First-principles data

At the SevenNet-0 (machine-learned potential) level, KO3Br [R3m] (+3.6% biaxial strain in the (0001) plane, other dimensions held) shows a strain energy per atom of 7.753 meV atom⁻¹ and a half-trace of the in-plane stress tensor (compression negative) of 1.592 GPa.
At the DFT (r2SCAN) level, rock-salt TiC [Fm-3m] (-1.5% uniaxial strain along [111], other dimensions held) shows a (ρλ)_c of 20.99 10⁻¹⁶ Ω m², a strain energy per atom of 3.608 meV atom⁻¹ and a uniaxial normal stress (compression negative) of -7.740 GPa.
At the DFT (LDA) level, gamma TiAl (at 2 GPa) shows a frequency of the lowest Γ-point optical mode (negative values denote imaginary frequencies) of 280.2 cm-1.
At the PET-OMAD-S (machine-learned potential) level, rhombohedral RbTlO2 [R-3m, #166] (remark: without LO-TO splitting) shows a maximum zone-center phonon frequency (no LO-TO splitting) of 409 cm-1.
According to GFN1-xTB (tight binding), CuAu-ordered GaAlAs2 [P-4m2, #115] (-1.2% biaxial strain in the (110) plane) has an average volume per atom of 22.6 Å³ per atom.
According to DFT-PBEsol, trigonal NbMo2 [P-3m1, #164] has an average volume per atom of 16.0 Å³ per atom.
According to SevenNet-l3i5 (machine-learned potential), Ti2AlC MAX phase (+1.5% biaxial strain in the (0001) plane) has a strain energy per atom of 5.473 meV atom⁻¹ and a half-trace of the in-plane stress tensor (compression negative) of 4.070 GPa.
According to DFT (r2SCAN), cubic Li [Im-3m, #229] has an average volume per atom of 21.0 Å³ per atom. When it is measured, the volume is 21.61 Å³/atom (293 K, diffraction).
According to DFT (r2SCAN), rhombohedral CuGaSe2 [R-3m, #166] has an average volume per atom of 22.7 Å³ per atom. Measurements on CuGaSe2 (I-42d) find a volume of 21.76 Å³/atom (293 K, diffraction).
According to DFT-PBEsol, tetragonal NiAgCu2 [P4/mmm, #123] has a frequency of the lowest Γ-point optical mode (negative values denote imaginary frequencies) of 131.5 cm-1, an e-ph resistivity at 300 K (I ∥ ab) of 3.294 micro-ohm cm, a phonon-induced electrical resistivity in the c direction at 300 K of 3.008 micro-ohm cm, a dimensionless electron–phonon coupling λ_el-ph of 0.099 and a conduction-electron mean free path at 300 K of 29.68 nm.
At the DFT-PBEsol level, tetragonal Ti2RuAl [P4/mmm, #123] shows a calculated density of 6.237 g/cc, a mean nearest-neighbour distance of 2.660 Å, a cell parameter a of 3.114 Å, a unit-cell parameter c of 6.145 Å and a mean distance d_avg of the 8 nearest atoms from the Al site of 2.738 Å.
According to GW (G0W0 from PBE), Mg2Si [Fm-3m] has a calculated E_g of 0.62 eV. Experiment gives it a band gap of 0.77 eV (cubic).
At the DFT-PBEsol level, zinc-blende ZnS [F-43m] (+3% biaxial strain in the (001) plane) (remark: doubtful) shows a half-trace of the in-plane stress tensor (compression negative) of 2.325 GPa.
At the GFN1-xTB (tight binding) level, zinc-blende SiGe (-0.5% biaxial strain in the (001) plane) shows an average volume per atom of 23.0 Å³ per atom.
At the PBE0 level, cubic Na3VSe4 [I-43m, #217] shows a calculated E_g of 2.19 eV.
According to DFT-PBEsol, hcp Cd [P63/mmc] (+1.5% shear strain between [0001] and [11-20]) has a frequency of the lowest Γ-point optical mode (negative values denote imaginary frequencies) of 39.15 cm-1, a dimensionless electron–phonon coupling λ_el-ph of 0.460 and a conduction-electron mean free path at 300 K of 15.53 nm. Experiment gives unstrained Cd (hcp, P63/mmc) an electron–phonon coupling constant of 0.38.
According to PET-OMAD-S (machine-learned potential), rock-salt MgS [Fm-3m, #225] (at 5 GPa) has a B_0 of 107 GPa. As measured, MgS (Fm-3m) at ambient pressure has a bulk modulus of 78.9 GPa.
According to PET-OMAD-S (machine-learned potential), defect chalcopyrite ZnGa2Se4 [I-4, #82] has an average volume per atom of 23.5 Å³ per atom.
At the DFT-PBEsol level, tetragonal WCu [P4/nmm, #129] (remark: without LO-TO splitting) shows a maximum zone-center phonon frequency (no LO-TO splitting) of 225 cm-1.
According to DFT-PBE, B1 PbSe (+3.6% uniaxial strain along [001], other dimensions held) has a harmonic mean of the directional hole effective masses of 0.139 m0, a strain energy per atom of 11.69 meV atom⁻¹ and a uniaxial normal stress (compression negative) of 3.289 GPa. Experimentally, unstrained PbSe (Fm-3m) has a hole mass of 0.34 m_e (weighted average).
At the DFT (r2SCAN) level, CsCl-type YZn (-1% biaxial strain in the (001) plane) shows an average volume per atom of 22.4 Å³ per atom. When unstrained YZn (Pm-3m) is measured, the volume is 22.56 Å³/atom (diffraction).
At the DFT-PBEsol level, tetragonal MgAl2GeN4 [I-4, #82] shows an electron band mass of 0.27 m0.
At the DFT (r2SCAN) level, monoclinic SnO2 [Cc, #9] shows a mean distance d_avg of the 4 nearest atoms from the Sn site of 1.944 Å.
At the DFT (r2SCAN) level, trigonal AgCuSn2 [P-3m1, #164] shows a B_0 of 74 GPa.
According to DFT (r2SCAN), tetragonal NaAlSi [P4/nmm, #129] has an electronic density of states near the Fermi level (within about 0.2 eV) of 0.095 states/eV per atom, a directionally averaged bare plasma frequency of 1.609 eV, an intraband plasma frequency ω_p (E ∥ ab) of 1.956 eV, a directionally averaged resistivity–mean free path product of 82.48 10⁻¹⁶ Ω m², a ρ_0λ within the basal plane of 57.17 10⁻¹⁶ Ω m² and a (ρλ)_c of 720.9 10⁻¹⁶ Ω m².
At the PET-OMAD-S (machine-learned potential) level, tetragonal MoW2 [I4/mmm, #139] shows a G_Hill of 111.8 GPa, an E_Hill of 296.6 GPa, an elastic tensor component C11 of 439.8 GPa, an elastic tensor component C12 of 207.4 GPa, an elastic tensor component C13 of 206.3 GPa and an elastic tensor component C33 of 441.2 GPa.
At the MEAM (force field) level, Cu3Au-type PtCu3 shows a frequency of the lowest Γ-point optical mode (negative values denote imaginary frequencies) of 108.0 cm-1.
According to DFT-PBE, theta-TaN [P-6m2, #187] (+3% uniaxial strain along [0001]) has a calculated E_g of 0.00 eV. Experimentally, unstrained TaN (ε, hexagonal B35) has a band gap of 0 eV (a metal, no gap).
At the DFT-PBEsol level, rock-salt SrS (+2.4% uniaxial strain along [111]) shows an average volume per atom of 27.0 Å³ per atom. In the lab, unstrained SrS (Fm-3m) shows a volume of 27.26 Å³/atom (diffraction).
According to DFT-PBEsol, ZnCdSeTe [Pmm2] has a calculated density of 5.697 g/cc, a mean nearest-neighbour distance of 2.564 Å, a cell parameter a of 4.258 Å, a b-axis lattice constant of 4.310 Å, a unit-cell parameter c of 6.104 Å and a mean distance d_avg of the 4 nearest atoms from the Zn site of 2.556 Å.
At the DFT-PBEsol level, D022-TiGa3 [I4/mmm, #139] (+0.5% biaxial strain in the (001) plane) shows a ρ_0λ within the basal plane of 13.90 10⁻¹⁶ Ω m², a (ρλ)_c of 15.32 10⁻¹⁶ Ω m², a strain energy per atom of 0.695 meV atom⁻¹ and a half-trace of the in-plane stress tensor (compression negative) of 1.324 GPa.
At the DFT-PBEsol level, hexagonal ScSe [P6_3/mmc, #194] shows a ρ(300 K) of 35.0 micro-ohm cm.